crystal	space group	case	method	remark	result	measured
Hf5Se4	I4/m	-	a learned potential, on a structure that the potential relaxed and DFT didn't	-	volume after relaxation with a machine-learning interatomic potential instead of DFT 20.82 A^3/atom; energy of formation ΔEf from a machine-learned interatomic potential at the geometry optimized with that potential rather than DFT -1.116 eV/atom; ML-potential decomposition energy (negative if stable, structure relaxed by the potential and not by DFT) 172 meV per atom	-
MgZn4Se5	Pmn21	ion: Mn2+	a hybrid's calculation of manganese's light (HSE06 ΔSCF on r2SCAN+U's structure, scaled to measurement)	-	photon energy of Mn(II) emission 1.8 eV	-
TmRu	Pm-3m	(221) surface	r2SCAN	-	work function φ 3.7 eV	-
CaCuN	Pmmm	-	r2SCAN	-	magnetic moment per atom 0.0 μ_B/atom	-
spinel Hf3N4	-	-	r2SCAN	-	volume 13 A^3/atom	Hf3N4 (I-43d): volume 10.75 Å³/atom (diffraction)
AgAlO2	Pna21	point defect Be(Al)	derived from HSE06, and from the study of a defect (r2SCAN, against HSE06's band edges)	-	depth of the dopant acceptor level from the nearest band edge 1.17 eV	-
ordered Li3Sb0.25As0.75	Pm-3m	-	HSE06	-	ΔHf -0.8 eV/atom	-
SrNdSbS4	Pnma	-	HSE06	4f levels left out	theoretical minimum direct band gap 2.10 eV; theoretical band-gap energy (incl. SOC) 1.96 eV	-
CdIn2GeN4	Pmn21	-	r2SCAN+rVV10	-	magnetic moment per atom 0.0 μ_B/atom	-
LuCdAsSe	Pnma	-	r2SCAN+rVV10	-	bulk elastic modulus 52 GPa	-
Pt14Te13	R3	-	r2SCAN+rVV10	-	ΔHf -0.3 eV/atom	-
SiN	Pnnm	(110)-oriented surface	r2SCAN	-	valence band maximum below the vacuum level 6.0 eV	-